Q: What does DFT-HSE06 give for Ag2MgSnSTe3 in Cc, #9 (fixed Ag2CdSnSTe3 cell)?
A: The computed VBM–CBM gap is 0.82 eV.

Q: What does optB88-vdW give for Mg2HgO3 in C2/m, #12 (remark: doubtful: it includes the strain energy of another functional's geometry)?
A: The formation enthalpy is -2.15 eV per atom.

Q: What does PBEsol+D3(BJ) give for CuAgAl2S2Te2 in C2, #5 (50% unlike-species pairs, P1 ordering)?
A: The electron effective mass m* is 0.17 m_0.

Task: estimate the SevenNet-0 (machine-learned potential) result for ErNiGa5 in P4/mmm, #123.
Answer: lowest ω_opt(Γ) (< 0 if imaginary) 51.61 1/cm

Task: estimate the DFT-HSE06 result for MgAgP in P4/nmm, #129.
Answer: formation enthalpy -0.33 eV per atom

Q: What does DFT-PBEsol give for InSnPS6 in R3, #146?
A: The electron effective mass m* is 0.18 m_0.

Q: What does DFT-PBEsol give for AgCuO2 in P21/c, #14 (+3.6% shear, axes [100] and [010])?
A: The energy relative to the unstrained structure is 1.936 meV atom⁻¹ and the tangential stress is 1.514 GPa.

Task: estimate the DFT-PBEsol result for GaAsO4 in P21/c, #14.
Answer: electron effective mass m* 0.24 m_0

Task: estimate the DFT (LDA) result for AuPb4P2 in C2/m, #12 (remark: doubtful: it includes the strain energy of another functional's geometry).
Answer: formation enthalpy 0.13 eV per atom

Task: estimate the DFT-r2SCAN result for NiIn5 in I4/mcm, #140.
Answer: density of electronic states g(E) within roughly 0.4 eV on either side of the Fermi level 0.325 states/eV per atom and energy per atom referenced to the Pmma structure 10.64 meV atom⁻¹

Task: estimate the DFT (LDA) result for Hf5Mn4Cu in P4/mmm, #123.
Answer: net spin moment 0.13 Bohr magnetons per atom

Task: estimate the DFT-r2SCAN result for La4PdPt3Si4 in C2, #5.
Answer: atomic volume 22.3 Å³/atom

Q: What does PBEsol+SOC give for RbLiIrF6 in P312, #149?
A: The net spin moment is 0.05 Bohr magnetons per atom.

Task: estimate the DFT-HSE06 result for Ba2La2Cu2Se3S3 in Pm, #6 (under biaxial strain of +1.5% in the (001) plane).
Answer: computed VBM–CBM gap 1.84 eV

When RuC4O4 (P21/c) is measured, the volume is 15.91 Å³/atom (diffraction).
Task: estimate the r²SCAN+rVV10 result for RuC4O4 in Ibam, #72.
Answer: atomic volume 14.8 Å³/atom

Q: What does optB88-vdW give for 4H-Ge in P63/mmc (+1.5% shear strain between [0001] and [11-20])?
A: The energy relative to the unstrained structure is 0.586 meV atom⁻¹ and the tangential stress is 0.525 GPa.

Task: estimate the DFT-PBEsol result for RbZn4P3 in R-3m, #166.
Answer: formation enthalpy -0.28 eV per atom

Task: estimate the PET-OMat-S (machine-learned potential) result for TaTiWMo5 in I4mm, #107 (remark: without LO-TO splitting).
Answer: highest Γ-point phonon frequency 284 1/cm

Task: estimate the DFT-PBEsol result for Sr4SbAsBr2 in I-4m2, #119.
Answer: formation enthalpy -1.59 eV per atom

Q: What does PET-OMat-S (machine-learned potential) give for Ti4CrMoNi2 in P4/mmm, #123?
A: The atomic volume is 14.3 Å³/atom.

Task: estimate the HSE06+D3 result for FeN3O3Br in P63mc, #186.
Answer: computed VBM–CBM gap 2.50 eV

Task: estimate the DFT-PBEsol result for NbRu5Al4 in P4/mmm.
Answer: atomic volume 13.7 Å³/atom

Task: estimate the PET-MAD-S 1.6 (machine-learned potential) result for Cd4SeSPo2 in Fmm2, #42.
Answer: configurational energy (I-4 ordering taken as zero) 13.69 meV atom⁻¹

Q: What does MS-PBEl give for SrReTeO6 in P312, #149?
A: The formation enthalpy is -1.61 eV per atom.